With HSE06 hybrid DFT, we obtain for antimony(III) telluride in I41md (on the lattice of In2Te3) an onset energy of strong light absorption (abs. coeff. 10/μm) of 0.757 eV, a reflectance at 589 nm of 44.93 %, an index of refraction at 589 nm of 3.563, an imaginary refractive index (589 nm) of 2.249, an index of refraction at 193 nm of 1.029 and an imaginary refractive index (193 nm) of 1.625. Experimentally, unstrained Sb2Te3 (trigonal, R-3m) has a refractive index of 9.

Calculations on HfTiMo2Si4 in Pmm2 (at 4.5 GPa) with r2SCAN+rVV10 yield a density of states within about 0.2 eV of the Fermi energy of 0.405 states/eV per atom.

With v2-sregTM, we obtain for Ni2AlB2 in Cmmm a density of states within about 0.2 eV of the Fermi energy of 0.238 states/eV per atom.

Calculations on zinc-blende ZnSe in F-43m (+2.4% shear strain between [110] and [001]) with HSE06 hybrid DFT yield a calculated band-gap energy of 2.3 eV. In the lab, unstrained ZnSe (F-43m) shows a band gap of 2.67 eV (300 K, direct).

With PBEsol+DMFT, we obtain for La2NiVO6 in R-3 (remark: not the ground state) a largest long-lived d-shell local moment in the paramagnetic state of 1.847 μ_B and a maximum equal-time d-shell moment of 1.897 μ_B.

Calculations on Pt5Ni in P4/mmm (spins alternating (100) planes) with r2SCAN meta-GGA (remark: doubtful) yield a magnetization M of 0.0 μB per atom.

With r2SCAN meta-GGA, we obtain for Ca2PdAu3Cd2 in P3m1 an atomic volume of 22 Å³ per atom.

With r2SCAN meta-GGA, we obtain for Rb2InBiBr6 in R3 a formation energy of -1.4 eV atom⁻¹.

Calculations on In2Ga2BAs5 in R3m with r2SCAN meta-GGA yield a formation energy of -0.2 eV atom⁻¹.

Calculations on Cd5SSeTe3 in R3m (R3m order with 21% unlike pairs) with DFT (PBEsol) yield an atomic volume of 31 Å³ per atom.

With PET-MAD-S 1.6 (machine-learned potential), we obtain for Ga3Se2S in Immm a modulus of rigidity (Hill average) of 29.67 GPa, a modulus of elasticity (Hill average) of 77.38 GPa, a Poisson's ratio (Voigt–Reuss–Hill average) of 0.304, a v_L (polycrystal) of 4.311 km s⁻¹, a transverse sound velocity v_t of the polycrystalline aggregate of 2.288 km s⁻¹ and a Debye temperature from elastic constants of 282.9 K.

Calculations on manganese distannide in I4/mcm with v2-sregTM yield a density of states within about 0.2 eV of the Fermi energy of 0.476 states/eV per atom, a spin polarisation of the electronic states near the Fermi level of -29.63 % and a largest on-site spin moment of 2.369 μ_B. As measured, it has an ordered moment of 2.33 μB (tetragonal, for Mn, 4.2 K).

With MACE-MPA-0 (machine-learned potential), we obtain for ReCoSi in P-62m a frequency of the lowest Γ-point optical mode (negative values denote imaginary frequencies) of 64.79 cm-1.

Calculations on C5FeO5 in C2/c with mTASK yield a calculated minimum direct band gap of 4.720 eV.

With DFT (PBEsol), we obtain for Ti2TaMoGeSi in Pm (+3.6% shear strain between [001] and [010]) a density of states within about 0.4 eV of the Fermi energy of 0.683 states/eV per atom, an energy relative to the unstrained structure of 8.690 meV/atom and a τ of 4.987 GPa.

Calculations on Ca4AsS2Cl in I4/mmm with PET-OMAD-S (machine-learned potential) yield an atomic volume of 24 Å³ per atom.

Calculations on ordered InAs0.875Sb0.125 in I-42m with HSE06 hybrid DFT yield a calculated band-gap energy of 0.3 eV.

With PBEsol+DMFT, we obtain for CaRhCl6 in R-3 (+1.12% shear strain between [0001] and [11-20]) a largest long-lived d-shell local moment in the paramagnetic state of 0.522 μ_B, a maximum equal-time d-shell moment of 1.368 μ_B and a quasiparticle mass enhancement of 1.532.

With r2SCAN meta-GGA, we obtain for Lu5IrIn4 in P4/mmm (on the lattice of Sc5IrIn4) an average nearest-neighbor distance ⟨d_NN⟩ of 3.027 Å and a first-shell ⟨d⟩ at the Lu site of 3.089 Å.

With r2SCAN meta-GGA, we obtain for Mg2In4AlZnSn4 in I222 (-1.5% biaxial strain in the (010) plane, other dimensions held) a mean in-plane normal stress in the tension-positive convention of -1.818 GPa.

With HSE06+D3, we obtain for C8H8Br4 in P21/c (+1.5% biaxial strain in the (001) plane) a calculated band-gap energy of 4.6 eV.

Calculations on C14H16Cl2N2O6 in P-1 (at 1.5 GPa) with rVV10 yield an atomic volume of 9 Å³ per atom. When C14H16Cl2N2O6 (P-1) at ambient pressure is measured, the volume is 9.91 Å³/atom (180 K, diffraction).

With PBEsol+D3(BJ), we obtain for AsOF in Pnma a formation energy of -1.5 eV atom⁻¹.

Calculations on CrTi2MoN4 in R3m with MACE-MPA-0 (machine-learned potential) yield an atomic volume of 10 Å³ per atom.

Calculations on triclinic silver dimolybdate with HSE06 hybrid DFT yield a first-shell O bond distance (max.) of 2.056 Å.

Calculations on iridium tetrafluoride in Fdd2 with SCAN yield a largest on-site spin moment of 0.699 μ_B.

With r2SCAN meta-GGA, we obtain for BeSe2 in Pnnm (at 2 GPa) a calculated band-gap energy of 0.5 eV.

With r2SCAN meta-GGA, we obtain for Ta2RuC in P63/mmc (at 15 GPa) a unit-cell edge length a of 3.005 Å, a unit cell dimension c of 13.37 Å, a density ρ of 15.09 g/cm^3, an average nearest-neighbor distance ⟨d_NN⟩ of 2.287 Å and a ⟨d_NN⟩ (Ru site, 12-fold coordination) of 2.856 Å.

With HSE06 hybrid DFT, we obtain for Zn4Bi2O in I4/mmm a calculated band-gap energy of 0.0 eV.

Calculations on Ta4N5 in I4/m with r2SCAN meta-GGA yield a density of states within about 0.2 eV of the Fermi energy of 0.165 states/eV per atom.

Calculations on AgNi2SbTe4 in I-42m with SevenNet-l3i5 (machine-learned potential) yield an atomic volume of 28 Å³ per atom.

With PBEsol+SOC, we obtain for EuPt5 in P6/mmm a largest on-site spin moment of 6.340 μ_B and a largest magnitude of the atomic orbital moment μ_L of 0.742 μ_B.